{"compound": "dipotassium monosulfide", "space_group": "Fm-3m, no. 225", "method": "r2SCAN", "cell volume per atom [Å³/atom]": 34, "experiment": "volume 33.65 Å³/atom (diffraction)"}
{"compound": "γ-copper monobromide", "space_group": "F-43m, no. 216", "method": "r²SCAN0", "bulk elastic modulus [GPa]": 45, "experiment": "bulk modulus 36.6 GPa (powder, high-pressure neutron diffraction)"}
{"compound": "alpha-diiron trioxide", "method": "r²SCAN+rVV10", "lattice constant a [Å]": 4.998, "c-axis lattice parameter [Å]": 13.711, "experiment": "a = 5.035 Å (hematite)"}
{"compound": "L12 YPd3", "method": "r2SCAN", "heat of formation [eV/atom]": -0.9, "experiment": "formation enthalpy -316 kJ/mol (direct synthesis calorimetry)"}
{"compound": "LiCu3TiS4", "space_group": "P-43m", "method": "BEEF-vdW", "heat of formation [eV/atom]": -0.8}
{"compound": "NaBa4Sb3O12", "space_group": "Im-3m, no. 229", "method": "BLYP", "calculated bandgap energy [eV]": 1.4}
{"compound": "manganous bromide", "space_group": "P-3m1, no. 164", "method": "r²SCAN+D4", "calculated bandgap energy [eV]": 3.1, "experiment": "MnBr2 (P-3m1): band gap 5.1 eV (film, 2 layers, 1.7 K, scanning tunnelling spectroscopy)"}
{"compound": "scheelite-type hafnium germanate", "method": "PBE", "G_iso [GPa]": 89.2, "orientation-averaged Young's modulus [GPa]": 234, "aggregate Poisson's ratio": 0.314, "C11 [GPa]": 398, "C12 [GPa]": 163, "C13 [GPa]": 127}
{"compound": "Ca2AlTaO6", "space_group": "P21/c, no. 14", "method": "r²SCAN+D3", "electronic dielectric constant": 4.00}
{"compound": "indium monoiodide", "space_group": "Cmcm, no. 63", "method": "HSE06", "lattice constant a [Å]": 4.859, "lattice parameter b [Å]": 12.990, "c-axis lattice parameter [Å]": 4.897, "experiment": "a = 4.75, b = 12.76, c = 4.91 Å (diffraction, on the paper's own axes)"}
{"compound": "disodium peroxide", "space_group": "P-62m, no. 189", "method": "PBE+D3", "cell volume per atom [Å³/atom]": 12, "experiment": "volume 12.40 Å³/atom (diffraction)"}
{"compound": "terbium(III) nitride", "space_group": "Fm-3m, no. 225", "method": "revTPSS", "heat of formation [eV/atom]": -1.7, "experiment": "formation enthalpy -332 kJ/mol, or -1.72 eV/atom (rock salt)"}